Simulation summary

PBE+D3(BJ) predicts that Bi1 Sb1 Te3 [R3m] has a shear modulus (Hill average) of 24.90 GPa, a Young's modulus (Hill average) of 61.73 GPa, an elastic constant C11 of 78.50 GPa, an elastic constant C12 of 18.67 GPa, an elastic constant C13 of 28.20 GPa and an elastic constant C33 of 52.07 GPa.
GFN1-xTB (tight binding) gives ordered Sn₀.₂Si₀.₈C [I4̄m2] (under biaxial strain of -1.5% in the (100) plane) a hole mass (harmonic mean over directions) of 0.810 m_e, an energy relative to the unstrained cell of 7.405 meV/atom and a mean in-plane stress, positive in tension of -6.918 GPa.
PBEsol gives iridium monosilicide [F4̄3m] a theoretical band gap of 0.0 eV.
r²SCAN predicts that Ba2 Cu3 Lu1 O6 [P4/mmm] (under biaxial strain of -2.4% in the (001) plane) (remark: doubtful) has an energy relative to the unstrained cell of 16.98 meV/atom.
PBEsol gives ordered Sn₀.₂Ge₀.₄Si₀.₄ [Cm] (remark: doubtful: the gap is so narrow that the bands may be inverted) a mean electron effective mass of 0.14 m_e.
PBE predicts that Al1 Co2 Pt1 [Pmmm] (under biaxial strain of -0.8% in the (100) plane) has a net magnetic moment of 0.6 μB/atom.
PBEsol gives Pt1 S8 Sn3 [R3̄m] (under biaxial strain of +1.6% in the (0001) plane) a lattice constant a of 7.424 Å, a lattice constant c of 17.43 Å, a density of 4.837 g/cm³, a mean distance to the nearest neighbour of 2.467 Å, a shortest distance from Pt to its first shell of neighbours of 2.382 Å and a longest distance from Pt to its first shell of neighbours of 2.382 Å.
GFN1-xTB (tight binding) predicts that Al3P2As [P3m1] (-2.4% biaxial strain in the (0001) plane) has a volume of 21 Å³/atom.
LDA gives Cu2 Ga1 O4 Y1 [P3̄m1] a theoretical smallest direct gap of 0.952 eV.
r²SCAN gives ordered Hf₀.₅Ti₀.₅NbN₂ [P2/m] (under biaxial strain of +0.75% in the (001) plane) a lattice constant a of 5.394 Å, a lattice constant b of 3.128 Å, a lattice constant c of 5.402 Å, a density of 9.053 g/cm³, a mean distance to the nearest neighbour of 2.179 Å and a shortest distance from Hf to its first shell of neighbours of 2.190 Å.
PBE predicts that As2 Cd1 Pb1 [P4̄m2] (remark: doubtful) has a density of states within about 0.2 eV of the Fermi level of 0.169 states/eV per atom.
PBE predicts that ordered Mg₀.₄Cd₀.₂Zn₀.₄O [R3m] (-1% uniaxial deformation along [112̄0]) has a lattice constant a of 3.327 Å, a lattice constant c of 41.32 Å, a density of 4.710 g/cm³, a mean distance to the nearest neighbour of 2.007 Å, a shortest distance from Cd to its first shell of neighbours of 2.175 Å and a longest distance from Cd to its first shell of neighbours of 2.232 Å.
PBE predicts that Co1 Ir1 Ru2 Si8 [R3̄m] has a volume of 15 Å³/atom.
PBE0 predicts that ordered Ga₀.₆Al₀.₄As₀.₂Sb₀.₈ [Imm2] has a theoretical smallest direct gap of 1.645 eV.
PET-OMat-S (machine-learned potential) gives As1 B1 Ga1 N1 [R3m] (remark: without LO-TO splitting) a highest zone-center phonon frequency of 885 cm-1.
PBE gives rock-salt hafnium(IV) carbide [Fm3̄m] a bulk modulus of 241 GPa. When HfC (Fm-3m) is measured, the bulk modulus is 242 GPa (room-temperature experiment of Brown et al. 1966).
PBE gives a sheet of AgGaBr4 a theoretical smallest direct gap of 1.443 eV.
PBEsol gives Eu1 Hf1 P2 [R3̄m] (P = 1.5 GPa) a mean Fermi velocity of 2.064 10⁵ m/s and a largest spin moment on one atom of 6.479 μB.
PET-OMat-S (machine-learned potential) gives Co1 Mo1 Ti1 [Ima2] (under biaxial strain of +1.2% in the (100) plane) a volume of 14 Å³/atom.
PBEsol gives ordered HgSe₀.₅Te₀.₅ [P3m1] a volume of 32 Å³/atom.
LDA predicts that ordered Cd₀.₅Zn₀.₅SnO₂ [P4mm] (P = 2 GPa) has a theoretical band gap of 1.0 eV.
PBEsol predicts that Cr1 Mo3 N4 [C2/m] (P = 15 GPa) has a volume of 9 Å³/atom.
r²SCAN predicts that Ti3V2N5 [Immm] has a volume of 9 Å³/atom.
r²SCAN gives Fe3 Y1 [R3̄m] (-0.75% uniaxial deformation along [0001]) a mean transverse strain of 0.183 %.
GW (G0W0@PBEsol) gives hexagonal lanthanum sesquioxide (-1% uniaxial deformation along [0001]) a theoretical smallest direct gap of 5.555 eV. As measured, La2O3 (C-form, Ia-3) has an optical gap of 5.6 eV (film, onset of strong absorption, UV absorption edge).
PBEsol predicts that Ba2ZrTiO6 [P4/mmm] (-0.5% uniaxial strain along [001]) has a volume of 14 Å³/atom.
LDA predicts that In1 Sb1 Se2 Te1 [R3m] has a formation energy of -0.3 eV/atom.
PBE0 predicts that ordered Sn₀.₃₇₅Si₀.₁₂₅Ge₀.₅ [Cm] ((001) in-plane biaxial strain of +1%, no out-of-plane cell relaxation) (remark: doubtful: the k-mesh, or the interpolation on it, may be too coarse) has a theoretical band gap of 0.5 eV.
r²SCAN+rVV10 gives ordered W₀.₂₅Mo₀.₇₅S₀.₇₅Te₁.₂₅ [Cm] a mean electron effective mass of 0.63 m_e.
Stillinger-Weber (force field) gives wurtzite CdTe [P63mc] a lowest optical phonon at the zone centre (negative if imaginary) of 47.63 cm⁻¹.
PET-MAD-S 1.6 (machine-learned potential) gives CdZnTe2 [P3m1] (+1% biaxial strain in the (0001) plane) (remark: without LO-TO splitting) a highest zone-center phonon frequency of 174 cm-1.
WC predicts that Ag2 As1 Au1 Cl6 [Fm3̄m] (constrained to the K₂AuAsCl₆ lattice) has a theoretical band gap of 0.0 eV.